PBEsol run on InPbO3 (space group Pm-3m) finished: volume = 14.3 Å³/atom
GFN1-xTB (tight binding) run on MoWS4 (space group P-6m2), under 1.5 GPa pressure finished: volume = 16.9 Å³/atom
PBEsol run on NiFe4 (space group Fmmm) finished: volume = 10.8 Å³/atom
PBE+D3 run on BaSb2 (space group P6/mmm) finished: volume = 36.1 Å³/atom [experiment: BaSb2 (P21/m): volume 34.73 Å³/atom (293 K, diffraction)]